We ran MEAM (force field) on intermetallic PdNi3 [Pmmm] and found that its K0 is 187 GPa.

When a neutral V(O) center (3-fold site) in InCu7O4 (indium copper oxide) [P2/m] (supercell size: 24 atoms, reference: pure elements) is calculated with LDA (remark: doubtful: it includes the strain energy of another functional's geometry), the formation energy is 2.75 eV.

We ran LDA on a (010)-oriented surface of PdPt2Co3O6 (palladium platinum cobalt oxide) [C2/m] (8.4 Å slab) and found that its vacuum work function is 4.69 eV.

We ran SevenNet-0 (machine-learned potential) on hcp cobalt metal [P6_3/mmc] and found that its volume per atom is 10.8 Å³ per atom. When it is measured, the volume is 11.08 Å³/atom (diffraction).

When Mg2Br3Cl [Cm] is calculated with PBE+D3(BJ), the average electron effective mass is 0.31 m_e.

When S substituting for I (site 1 of 2) in 4H-CdI2 [P63mc] (1 in 16) is calculated with PBE+D3, the largest local spin magnetic moment μ_spin is 0.423 μB.

When Zn4SiGe3N8 [P1] is calculated with GLLB-SC, the average electron effective mass is 0.24 m_e.

We ran r2SCAN on HfTaS3Se [P3m1] and found that its electronic DOS in a window of about ±0.4 eV centered on the Fermi energy is 0.303 states/eV per atom.

We ran MACE-MPA-0+D3(BJ) (machine-learned potential) on In4SeS3 [R3m] and found that its isotropic shear modulus μ (Hill approximation) is 19.55 GPa, its E_Hill is 48.71 GPa, its single-crystal elastic constant C11 is 78.75 GPa, its single-crystal elastic constant C12 is 28.10 GPa, its single-crystal elastic constant C13 is 8.38 GPa and its single-crystal elastic constant C33 is 52.35 GPa.

We ran PBEsol0 on the (0001) hexagonal lanthanum sesquioxide surface (18.6 Å slab) and found that its computed minimum direct band gap is 6.226 eV. In experiments on La2O3 (C-form, Ia-3), the optical gap is 5.6 eV (film, onset of strong absorption, UV absorption edge).

When a sheet of PbSiCSn [Pmm2] (1 layer) is calculated with rev-vdW-DF2, the E_form is 0.44 eV atom⁻¹.

We ran PBE on the (001) surface of Fe3Ni2 [Immm] (13.3 Å film) and found that its mean NN distance is 2.452 Å, its height difference between the highest and lowest nuclei in the film is 11.87 Å and its minimum nearest-neighbour distance is 2.415 Å.

We ran PBE on the (110) tantalum monoboride surface [Fm-3m] (11.4 Å slab) and found that its vacuum work function is 4.27 eV. Experiment gives TaB (Cmcm) a work function of 2.9 eV.

We ran optB88-vdW on a sheet of PtS2 [P-3m1] (4 layers) and found that its energy of cleavage is 0.53 J/m^2.

We ran WC on CoNiSi2 [Pmn21] and found that its E_form is -0.57 eV atom⁻¹.

We ran PBEsol on a Hg(In) center in hafnium indium carbide MAX phase [P6_3/mmc] (1 out of 8) and found that its electronic DOS in a window of about ±0.4 eV centered on the Fermi energy is 0.309 states/eV per atom.

We ran PBEsol on VMoC2 [R-3m] and found that its volume per atom is 9.5 Å³ per atom.

When LiC (lithium carbide) [Immm] is calculated with r2SCAN, the unit-cell edge length a is 3.610 Å, the unit-cell parameter b is 4.822 Å, the cell parameter along the c axis is 5.358 Å, the mass density is 1.349 g/cm3, the mean NN distance is 1.723 Å and the average nearest-neighbor distance around Li (CN = 7) is 2.346 Å. In the lab, LiC (Immm) shows a = 3.656, b = 4.834, c = 5.442 Å (single crystal, powder X-ray diffraction, on the paper's own axes) and a density of 1.3 g/cm³ (orthorhombic).

When Ti5Pd3Si8 (titanium palladium silicide) [Pm] is calculated with PBEsol, the unit-cell edge length a is 6.333 Å, the unit-cell parameter b is 3.722 Å, the cell parameter along the c axis is 9.816 Å, the mass density is 5.636 g/cm3, the mean NN distance is 2.459 Å and the β (conventional cell) is 94.09 degrees.

We ran rev-vdW-DF2 on a two-dimensional crystal of ReAg2Cl6 (rhenium silver chloride) [R-3] (number of layers: 2) and found that its E_vac − E_VBM is 6.34 eV.

We ran PET-MAD-S 1.6 (machine-learned potential) on a (100)-oriented surface of ScZr3Si4 (scandium zirconium silicide) [Imm2] (5.7 Å slab) and found that its surface energy per unit area is 2.28 J/m^2.

When MnSnGe [P4/nmm] is calculated with PBE (remark: not the ground state), the E_form is 0.10 eV atom⁻¹.

We ran HSE06@PBE on the (001) tetragonal γ-lithium aluminium oxide surface (6.3 Å slab) and found that its CBM depth below vacuum is 2.20 eV.

When the (110) intermetallic TiWRh2 surface [P4/mmm] (3.9 Å slab) is calculated with PBEsol (remark: doubtful), the electronic DOS in a window of about ±0.2 eV centered on the Fermi energy is 0.561 states/eV per atom.